Simulation summary

Task: estimate the RS-DDH result for C₄H₁₀N₄S₂ (P1̄, triclinic) (4 GPa).
Answer: calculated smallest direct gap 5.598 eV

Q: What does PBEsol+D3(BJ) give for InSeCl7 (P1) (at 1 GPa)?
A: The calculated smallest direct gap is 2.987 eV.

Task: estimate the r2SCAN+rVV10 result for Ti2SnZrS8 (P3m1).
Answer: calculated smallest direct gap 0.706 eV

Task: estimate the r²SCAN result for Zn₄BeS₃Se₂ (R3m, rhombohedral).
Answer: calculated smallest direct gap 2.248 eV

Q: What does PBEsol give for TiMgSi₂O₇ (C2, monoclinic)?
A: The calculated smallest direct gap is 3.276 eV.

Task: estimate the HSE06 result for V₂LuLaO₈ (I4̄m2, tetragonal) (-0.8% (100) biaxial strain).
Answer: calculated smallest direct gap 4.525 eV

Q: What does HSE06 give for antifluorite Mg₂Ge (Fm3̄m, cubic) (+1% (111) biaxial strain)?
A: The calculated smallest direct gap is 1.565 eV, the ΔE vs. the undeformed cell is 1.747 meV atom⁻¹ and the mean in-plane stress σ_∥ (positive = tensile) is 1.273 GPa.
Measurements on unstrained Mg2Ge (antifluorite, Fm-3m) find a smallest direct gap of 1.64 eV (E0 transition at k = 0, tentative assignment, electroreflectance).

Task: estimate the CAM-B3LYP result for CdRb₂GeTe₄ (I4̄2m, tetragonal).
Answer: calculated smallest direct gap 4.321 eV

Task: estimate the HSE06 result for AlNa₂H₅ (P4/mmm, tetragonal) ((110) plane strained biaxially by +3.6%, remaining dimensions unchanged).
Answer: calculated smallest direct gap 3.120 eV, hole eff. mass (directional harmonic avg.) 0.975 m_0, median optical transition energy 8.083 eV, ΔE vs. the undeformed cell 5.763 meV atom⁻¹ and mean in-plane stress σ_∥ (positive = tensile) 2.112 GPa

Task: estimate the HSE06 result for MgCa₂O₃ (Immm, orthorhombic).
Answer: calculated smallest direct gap 5.853 eV, arithmetic mean of the Voigt and Reuss shear moduli 85.21 GPa, E_Hill 208.3 GPa, Hill-averaged Poisson ratio 0.223, isotropic aggregate V_P 8.361 km/s and v_t (polycrystal) 4.994 km/s

Task: estimate the HSE06 result for ZnMg₃Cd₄S₂Te₆ (Cm, monoclinic).
Answer: calculated smallest direct gap 1.786 eV

Task: estimate the HSE06 result for Tl₂SiS₃ (C2/m, monoclinic).
Answer: calculated smallest direct gap 2.881 eV
Experimentally, Tl2SiS3 (P-1) has a band gap of 2.6 eV.

Task: estimate the HSE06 result for Ag₈SiGe₃S₁₂ (P1, triclinic).
Answer: calculated smallest direct gap 2.381 eV

Task: estimate the HSE06 result for RhKCs₂F₆ (Fm3̄m, cubic).
Answer: calculated smallest direct gap 4.661 eV

Q: What does HSE06+D3(BJ) give for AsSeCl (P2₁/m, monoclinic)?
A: The calculated smallest direct gap is 1.677 eV and the median optical transition energy is 4.849 eV.

Q: What does HSE06 give for Na₅H₄F (R3̄m, rhombohedral) (+0.5% (0001) biaxial strain)?
A: The calculated smallest direct gap is 5.396 eV, the ΔE vs. the undeformed cell is 0.100 meV atom⁻¹ and the mean in-plane stress σ_∥ (positive = tensile) is 0.317 GPa.

Task: estimate the HSE06 result for GaB2N2As (Fmm2) (on the lattice of AlB2N2As).
Answer: calculated smallest direct gap 1.495 eV and hole eff. mass (directional harmonic avg.) 0.890 m_0

Task: estimate the GW (G0W0 from HSE06) result for Pt₂Ge₂TeSe (P2₁, monoclinic) (+2% uniaxial strain parallel to [010]).
Answer: calculated smallest direct gap 1.414 eV

Task: estimate the PBEsol+D3 result for PbP₂O₆F₂ (P3̄, trigonal).
Answer: calculated smallest direct gap 2.992 eV

Q: What does HSE12s give for C10H8Br2Fe (P21) (at 2 GPa)?
A: The calculated smallest direct gap is 5.522 eV.

Task: estimate the GW (G0W0 from r2SCAN) result for orthorhombic BaSi2 (Pnma) (+3.6% biaxial strain in the (100) plane, other dimensions held).
Answer: calculated smallest direct gap 1.649 eV
Experimentally, BaSi2 (Pnma) has a smallest direct gap of 1.39 eV (film, 500 nm, 295 K, direct absorption edge from photocurrent spectrum).

Q: What does rVV10 give for CTe₂ (Cmce, orthorhombic)?
A: The calculated smallest direct gap is 0.555 eV.

Q: What does PBEsol+D3(BJ) give for C8H8O2Se2 (P-1) (on the lattice of C8H8O2S2)?
A: The calculated smallest direct gap is 1.161 eV.

Task: estimate the PBEsol result for CdLi₂SiS₂Se₂ (C2, monoclinic).
Answer: calculated smallest direct gap 2.314 eV

Task: estimate the r²SCAN result for Bi₂Cu₃KRb₂ (R3̄m, rhombohedral).
Answer: calculated smallest direct gap 1.471 eV

Task: estimate the HSE06 result for wolframite-type WZnO₄ (5 GPa).
Answer: calculated smallest direct gap 4.493 eV

Task: estimate the DD-RSH-CAM result for Mg2GeO4 (Fd-3m) (at 10 GPa).
Answer: calculated smallest direct gap 7.738 eV
Experiment gives Mg2GeO4 (spinel, Fd-3m) an optical gap of 5.1 eV (film, spectroscopic ellipsometry).

Task: estimate the HSE06 result for CoAuO₂ (P6₃/mmc, hexagonal) (uniaxial strain ∥ [0001]: -2.25%, transverse dimensions constant).
Answer: calculated smallest direct gap 2.315 eV, ΔE vs. the undeformed cell 9.220 meV atom⁻¹ and uniaxial stress (+ tensile, − compressive) -12.39 GPa

Task: estimate the OFR2 result for HfCa₆S₈ (Fm3̄m, cubic) (uniaxial strain ∥ [111]: +3%, transverse dimensions constant).
Answer: calculated smallest direct gap 2.422 eV

Task: estimate the GAM result for Sn4CdSe2Te3 (R3m) (on the lattice of Pb4CdSe2Te3).
Answer: calculated smallest direct gap 0.690 eV

Q: What does LDA give for MgRbSb (P4/nmm, tetragonal)?
A: The calculated smallest direct gap is 1.102 eV.

Task: estimate the rev-vdW-DF2 result for Pt₃NiO₈ (P3̄m1, trigonal) ((0001) plane strained biaxially by +2.25%, remaining dimensions unchanged).
Answer: calculated smallest direct gap 0.643 eV